Computed values

Crystal  Space group  Case  Functional  Remark  Result  experiment
Ti₃VC₂P₂  P3̄m1, No. 164  -  r2SCAN  -  D(E) averaged from about 0.4 eV below to about 0.4 eV above E_F 0.427 states/eV per atom  -
Ti₂InAl  P4/mmm, No. 123  (100) biaxial strain, ε = +0.8%  LDA  -  D(E) averaged from about 0.2 eV below to about 0.2 eV above E_F 0.813 states/eV per atom; average v_F 3.176 10⁵ m/s; strain energy per atom 1.557 meV/atom; average in-plane stress (tensile positive) 1.814 GPa  -
PdFe₅B₂  Immm, No. 71  -  PBEsol  -  bulk modulus B 217 GPa  -
Pd8Ag  I4/mmm  -  PET-OMat-S (machine-learned potential)  -  lowest zone-center optical phonon frequency (negative if imaginary) -35.11 cm⁻¹  -
CsMg₂Hg₂As₃  Pmmm, No. 47  -  r2SCAN  -  theoretical density 6.112 g/cm^3; mean nearest-neighbour (NN) spacing 2.836 angstrom; a 4.463 angstrom; lattice parameter b 4.485 angstrom; c lattice constant 10.96 angstrom; mean bond length between the Hg site and its 4 nearest neighbours 2.765 angstrom  -
V2Se3  C2/m  +0.8% uniaxial strain along [010]  rVV10  -  strain energy per atom 0.612 meV/atom; uniaxial stress (tension positive) 1.207 GPa  -
InGaSTe  Ima2  at 4.5 GPa  LAK  -  harmonic mean of the directional hole effective masses 0.261 mₑ  -
W₂IrRh₃Al₂  Cmmm, No. 65  -  SCAN  -  computed band gap E_g 0.00 eV  -
TiV₄Cr  F4̄3m, No. 216  -  PBEsol  -  average volume per atom 13.5 Å^3/atom  -
Zr₄Au  C2/m, No. 12  -  OFR2  doubtful: it includes the strain energy of another functional's geometry  E_f -0.22 eV/atom  -
UAsTe  P4/nmm, No. 129  -  N12  -  net magnetic moment μ 0.79 Bohr magnetons per atom  UAsTe (I4/mmm): saturation moment per atom 0.43 μB (magnetization)
InB₄P₃Sb₂  R3m, No. 160  -  vdW-DF2  doubtful: so small a gap may close between the k-points  median of the energy distribution of optical transitions 4.097 eV  -
SiP₂O₆F₂  P3̄, No. 147  (0001) biaxial strain, ε = -0.75%  HSE06+D3  -  computed direct gap E_g,dir 8.783 eV; strain energy per atom 0.679 meV/atom; average in-plane stress (tensile positive) -1.028 GPa  -
Ni₂GaS₄  Fd3̄m, No. 227  -  r2SCAN  -  average volume per atom 16.4 Å^3/atom  -
NbVO4  Pmc21  -  r2SCAN  -  average volume per atom 12.2 Å^3/atom  -
AlO  Imm2  on the lattice of GaO  HSE06+BSE  -  lowest direct exciton binding energy 1.028 eV; lowest dipole-allowed exciton energy 2.642 eV; n_BSE(589 nm) 2.544  -